Q: What does PBE+D3(BJ) give for HgZnSe$_2$ (space group #156)?
A: The atomic volume is 26.0 Å³ per atom.

Task: estimate the r²SCAN result for LaLuTaNbO$_8$ (space group #3).
Answer: atomic volume 12.9 Å³ per atom

Q: What does PET-OMat-S (machine-learned potential) give for Ta$_3$AlC$_2$ (space group #194)?
A: The atomic volume is 13.4 Å³ per atom.
As measured, it has a volume of 13.32 Å³/atom (293 K, diffraction).

Task: estimate the TPSS result for In6Ga2Te7S (space group Amm2).
Answer: atomic volume 30.2 Å³ per atom

Task: estimate the PBE+D3(BJ) result for W$_3$VS$_6$Se$_2$ (space group #156).
Answer: atomic volume 17.7 Å³ per atom

Q: What does GGA-PBEsol give for TiCoCuAl (space group #47)?
A: The atomic volume is 12.7 Å³ per atom.

Q: What does spline MEAM (force field) give for lonsdaleite silicon (-0.5% biaxial strain in the (10-10) plane)?
A: The atomic volume is 19.9 Å³ per atom.
Experimentally, unstrained Si (Fd-3m) has a volume of 20.02 Å³/atom (diffraction).

Q: What does GGA-PBEsol give for LiBiSn2O6 (space group R3)?
A: The atomic volume is 12.6 Å³ per atom.

Q: What does PET-OMat-S (machine-learned potential) give for alpha-titanium?
A: The atomic volume is 17.3 Å³ per atom.
Experimentally, it has a volume of 17.64 Å³/atom (diffraction).

Task: estimate the GGA-PBE result for Ag$_9$InSn$_2$ (space group #187) (+2.4% biaxial strain in the (11-20) plane).
Answer: atomic volume 20.3 Å³ per atom

Task: estimate the PW91 result for WNb$_3$ (space group #123) (+1.6% biaxial strain in the (100) plane).
Answer: atomic volume 17.8 Å³ per atom

Task: estimate the SevenNet-l3i5 (machine-learned potential) result for In2PSb (space group R3m) (-1.2% uniaxial strain along [1-100]).
Answer: atomic volume 31.4 Å³ per atom

Task: estimate the GGA-PBEsol result for WO3 (space group Pm-3m).
Answer: atomic volume 13.7 Å³ per atom
Measurements on WO3 (P21/c) find a volume of 13.22 Å³/atom (diffraction).

Task: estimate the GGA-PBE result for tetragonal rutile tin dioxide (-1% biaxial strain in the (001) plane).
Answer: atomic volume 12.5 Å³ per atom
Measurements on unstrained SnO2 (P42/mnm) find a volume of 11.92 Å³/atom (diffraction).

Task: estimate the MACE-MPA-0+D3(BJ) (machine-learned potential) result for Sc$_2$GeSiO$_7$ (space group #8) (+1.5% biaxial strain in the (001) plane).
Answer: atomic volume 12.3 Å³ per atom

Task: estimate the GGA-PBEsol result for Ti2NbVO8 (space group Cmm2).
Answer: atomic volume 10.6 Å³ per atom